{"formula": "KCoO2", "sg": "Cmme", "case": "-1% biaxial strain in the (110) plane", "xc": "DFT (PBEsol)", "lattice parameter a [Å]": 5.251, "length of lattice vector b [Å]": 5.331, "c [Å]": 7.809, "theoretical density [g/cm^3]": 3.951, "average nearest-neighbor distance [Å]": 2.026, "minimum first-shell distance around Co [Å]": 1.735, "lab value": "unstrained KCoO2 (tetragonal, P4/nmm): density = 3.65 g/cm³ (powder, directly measured, not X-ray density)"}
{"formula": "Al₄TeSeS₂", "sg": "Pm", "xc": "DFT-LDA", "harmonic average of the effective mass of holes over crystal directions [mₑ]": 0.741, "polycrystalline shear modulus in the Voigt-Reuss-Hill approximation [GPa]": 13.28, "Young's modulus (Voigt–Reuss–Hill average) [GPa]": 35.31, "Poisson's ratio (Voigt–Reuss–Hill average)": 0.329, "polycrystalline longitudinal elastic wave velocity vl [km s⁻¹]": 4.074}
{"formula": "rock-salt vanadium(III) nitride", "case": "at the lattice parameters of TiN", "xc": "revPBE", "remark": "doubtful: the cell's symmetry or starting geometry may have kept it from a lower structure", "single-crystal elastic constant C44 [GPa]": 114.5, "lab value": "VN (cubic, Fm-3m): C44 = 132 GPa (epitaxial single-crystal film on MgO(001), 2.6 um thick, SAW velocity directional variation)"}
{"formula": "barium aluminum tantalate (Ba₂AlTaO₆)", "sg": "Fm3̄m", "xc": "r2SCAN+rVV10", "remark": "doubtful", "harmonic average of the effective mass of holes over crystal directions [mₑ]": 1.214}
{"formula": "Hg₂STe", "sg": "P3m1", "case": "biaxially strained by +2% in the (0001) plane, cell otherwise fixed", "xc": "AM05", "E_strained − E_unstrained [meV per atom]": 7.674, "half-trace of the in-plane stress tensor (compression negative) [GPa]": 1.854}
{"formula": "magnesium zinc oxide (MgZn₃O₄)", "sg": "P3m1", "case": "biaxially strained by +2% in the (0001) plane, cell otherwise fixed", "xc": "DFT (PBEsol)", "harmonic average of the effective mass of holes over crystal directions [mₑ]": 0.593, "E_strained − E_unstrained [meV per atom]": 8.763, "half-trace of the in-plane stress tensor (compression negative) [GPa]": 5.938}
{"formula": "NbCu₃Se₂S₂", "sg": "Cmm2", "case": "(001) biaxial strain, ε = -0.5%", "xc": "HSE06 hybrid DFT", "calculated minimum direct energy gap [eV]": 2.893}
{"formula": "TiHfPbSrO₆", "sg": "Pmmm", "case": "(001) biaxial strain, ε = +3%", "xc": "DFT (PBEsol)", "conduction-band effective mass [mₑ]": 0.72}
{"formula": "wurtzite InN", "sg": "P63mc", "case": "+3% biaxial strain in the (0001) plane", "xc": "r2SCAN meta-GGA", "atomic volume [A^3/atom]": 16.2, "lab value": "unstrained InN (P63mc): volume = 15.39 Å³/atom (diffraction)"}
{"formula": "TiSc₂SiO₇", "sg": "Cm", "case": "uniaxial strain ∥ [100]: -0.5%", "xc": "rigid-ion Morse (force field)", "E_strained − E_unstrained [meV per atom]": 0.101, "uniaxial normal stress (compression negative) [GPa]": -0.522}
{"formula": "NbTaCN", "sg": "Cm", "case": "uniaxial strain ∥ [100]: +1.2%", "xc": "DFT (PBE)", "longest center-to-vertex distance in the Nb coordination polyhedron [Å]": 2.297, "average transverse strain [%]": -0.325}
{"formula": "chalcopyrite zinc silicon diarsenide", "case": "biaxially strained by -3% in the (100) plane, cell otherwise fixed", "xc": "DFT (PBEsol)", "remark": "doubtful", "mean high-frequency relative permittivity": 12.46, "orientationally averaged refractive index in the long-wavelength limit": 3.529, "lab value": "unstrained ZnSiAs2 (I-42d): electronic permittivity = 10.475 (along c); unstrained ZnSiAs2 (chalcopyrite, I-42d): refractive index = 3.19 (at 10600 nm)"}
{"formula": "half-Heusler NiHfSi", "xc": "rSCAN", "conduction-band effective mass [mₑ]": 0.64}
{"formula": "tin silicide (Sn₇Si₅)", "sg": "P3m1", "case": "uniaxial strain ∥ [112̄0]: +1.2%", "xc": "GFN1-xTB (tight binding)", "atomic volume [A^3/atom]": 28.4}
{"formula": "Si₆Ge₅Sn", "sg": "P3m1", "case": "uniaxial strain ∥ [0001]: -1%", "xc": "PET-OMat-S (machine-learned potential)", "E_strained − E_unstrained [meV per atom]": 0.990, "uniaxial normal stress (compression negative) [GPa]": -1.377}
{"formula": "Tl-In compound TlIn", "sg": "Fd3̄m", "xc": "DFT (PBEsol)", "remark": "doubtful: it includes the strain energy of another functional's geometry", "formation energy [eV per atom]": 0.03}
{"formula": "Pd-Cd compound PdCd₇", "sg": "Pmm2", "xc": "PET-OMAD-S (machine-learned potential)", "formation energy [eV per atom]": -0.12}
{"formula": "BiSbSTe₂", "sg": "R3m", "xc": "PBE+D3(BJ)", "formation energy [eV per atom]": -0.27}
{"formula": "VSe2", "case": "sheet, +0.5% biaxial strain in its plane", "xc": "DFT (PBEsol)", "remark": "not the ground state; doubtful", "electronic density of states near the Fermi level (within about 0.2 eV) [states/eV per atom]": 0.700, "spin polarisation near the Fermi level [%]": -11.45, "largest on-site spin moment [μ_B]": 0.307}
{"formula": "B2NAs", "sg": "P-4m2", "xc": "DFT-LDA", "polycrystalline shear modulus in the Voigt-Reuss-Hill approximation [GPa]": 183.8, "Young's modulus (Voigt–Reuss–Hill average) [GPa]": 427.8, "single-crystal elastic constant C11 [GPa]": 462.0, "single-crystal elastic constant C12 [GPa]": 48.39, "single-crystal elastic constant C13 [GPa]": 107.4, "single-crystal elastic constant C33 [GPa]": 460.4}
{"formula": "zirconium platinum silicide (ZrPt₃Si₄)", "sg": "Pm", "case": "(001) biaxial strain, ε = -3%", "xc": "DFT (PBEsol)", "lattice parameter a [Å]": 5.517, "length of lattice vector b [Å]": 3.515, "c [Å]": 6.428, "theoretical density [g/cm^3]": 10.51, "average nearest-neighbor distance [Å]": 2.467, "minimum first-shell distance around Pt [Å]": 2.411}
{"formula": "gallium aluminum arsenide (GaAlAs₂)", "sg": "Cm", "xc": "revPBE", "calculated energy band gap [eV]": 1.05}
{"formula": "CdZnSe2", "sg": "R3m", "xc": "PET-OMAD-S (machine-learned potential)", "lowest zone-centre optic mode frequency (negative when imaginary) [cm⁻¹]": 42.45}
{"formula": "Ti-Mo compound TiMo₂", "sg": "P3̄m1", "xc": "r2SCAN meta-GGA", "electronic density of states near the Fermi level (within about 0.2 eV) [states/eV per atom]": 0.999}
{"formula": "potassium tantalum niobium oxide (K₃TaNb₂O₉)", "sg": "Amm2", "case": "(100) biaxial strain, ε = +1.5%", "xc": "DFT (PBEsol)", "atomic volume [A^3/atom]": 13.1}
{"formula": "scandium lead niobium oxide (ScPb₂NbO₆)", "sg": "Amm2", "case": "biaxially strained by +2% in the (100) plane, cell otherwise fixed", "xc": "DFT (PBE)", "E_strained − E_unstrained [meV per atom]": 4.994, "half-trace of the in-plane stress tensor (compression negative) [GPa]": 2.948}
{"formula": "rutile tin(IV) oxide", "case": "uniaxial strain ∥ [001]: +2%", "xc": "DFT-LDA", "lowest zone-centre optic mode frequency (negative when imaginary) [cm⁻¹]": 58.32}
{"formula": "chromium sesquioxide (Cr₂O₃)", "sg": "R3̄c", "xc": "DFT-LDA", "largest on-site spin moment [μ_B]": 2.188, "lab value": "ordered moment = 2.76 μB (corundum, for Cr)"}
{"formula": "baddeleyite-type TiO2", "sg": "P21/c", "xc": "r2SCAN meta-GGA", "calculated minimum direct energy gap [eV]": 2.778, "lab value": "TiO2 (anatase, I41/amd): smallest direct gap = 3.5 eV"}
{"formula": "hafnium titanium silicide (HfTi₃Si₄)", "sg": "Pmc2₁", "xc": "DFT (PBE)", "formation energy [eV per atom]": -0.76}
{"formula": "indium gallium oxide (InGa₃O₆)", "sg": "Cm", "xc": "GFN1-xTB (tight binding)", "atomic volume [A^3/atom]": 11.9}
{"formula": "3C-carborundum", "xc": "HSE06 hybrid DFT", "calculated minimum direct energy gap [eV]": 5.829, "lab value": "smallest direct gap = 6.0 eV (3C, 298 K)"}